Crystal	Space group	Case	Functional	Remark	Result	measured
MoO<sub>6</sub>Re	P2<sub>1</sub>/m	-	GGA-PBE	-	DOS near E<sub>F</sub> (about ±0.4 eV) 0.212 states/eV per atom	-
HfO<sub>4</sub>W	Pc	+3% uniaxial strain along [001]	PW91	-	DOS near E<sub>F</sub> (about ±0.4 eV) 0.357 states/eV per atom	-
ordered As<sub>2</sub>Se<sub>0.5</sub>S<sub>0.5</sub>	P3m1	-	r2SCAN+rVV10	-	DOS near E<sub>F</sub> (about ±0.4 eV) 0.371 states/eV per atom	-
CdI2-type FeI<sub>2</sub>	-	+2% uniaxial strain along [11-20]	rev-vdW-DF2	-	DOS near E<sub>F</sub> (about ±0.4 eV) 1.054 states/eV per atom; highest spin moment of any atom 3.344 Bohr magnetons; E<sub>strain</sub> 1.940 meV atom⁻¹; applied uniaxial stress (σ > 0 for tension) 0.935 GPa	unstrained FeI2 (P-3m1): ordered moment 3.7 μB (for Fe)
Mo3ReS8	Pmm2	-1.5% uniaxial strain along [100]	GFN1-xTB (tight binding)	doubtful: it relaxed to a cell whose proportions differ from the given one's by over 8%	DOS near E<sub>F</sub> (about ±0.4 eV) 0.235 states/eV per atom; E<sub>strain</sub> 1.366 meV atom⁻¹; applied uniaxial stress (σ > 0 for tension) -1.681 GPa	-
MoSTe	F-43m	-	r²SCAN	-	DOS near E<sub>F</sub> (about ±0.4 eV) 0.672 states/eV per atom	-
ordered Mo<sub>2</sub>Se<sub>0.5</sub>S<sub>0.5</sub>	P3m1	-	r2SCAN+rVV10	-	DOS near E<sub>F</sub> (about ±0.4 eV) 0.772 states/eV per atom	-
Al<sub>2</sub>CoCu<sub>9</sub>	P-3m1	at 2.5 GPa	LDA (VWN)	-	DOS near E<sub>F</sub> (about ±0.4 eV) 0.494 states/eV per atom; spin polarization near the Fermi level -33.41 %; highest spin moment of any atom 1.236 Bohr magnetons	-
AsGaNSb	Pm	-	r2SCAN+D3(BJ)	-	DOS near E<sub>F</sub> (about ±0.4 eV) 0.191 states/eV per atom	-
Sn3As4	I-43d	at 20 GPa	GGA-PBE	-	DOS near E<sub>F</sub> (about ±0.4 eV) 0.523 states/eV per atom	-
N<sub>6</sub>Ti<sub>5</sub>Zr	C2/m	+2% biaxial strain in the (001) plane	GGA-PBEsol	-	DOS near E<sub>F</sub> (about ±0.4 eV) 0.435 states/eV per atom	-
Th3Au4	R-3	-	r2SCAN+SOC	-	DOS near E<sub>F</sub> (about ±0.4 eV) 0.854 states/eV per atom	-
N<sub>7</sub>TiZr<sub>6</sub>	R-3m	+1.5% biaxial strain in the (0001) plane	r²SCAN	-	DOS near E<sub>F</sub> (about ±0.4 eV) 0.330 states/eV per atom	-
CNa<sub>2</sub>O<sub>7</sub>PSn	P2<sub>1</sub>/m	on the lattice of Na2SnCAsO7	GGA-PBEsol	-	DOS near E<sub>F</sub> (about ±0.4 eV) 0.169 states/eV per atom	-
Al<sub>3</sub>Ni<sub>2</sub>Y	P6/mmm	-4.5% biaxial strain in the (11-20) plane	GGA-PBEsol	doubtful: the average over energy may be far from the value at the Fermi level itself, and can even change the other way	DOS near E<sub>F</sub> (about ±0.4 eV) 0.485 states/eV per atom	-
Mn<sub>2</sub>O<sub>6</sub>Te	P4<sub>2</sub>/mnm	-2% uniaxial strain along [110]	GGA-PBEsol	doubtful	DOS near E<sub>F</sub> (about ±0.4 eV) 0.249 states/eV per atom; spin polarization near the Fermi level -6.41 %	-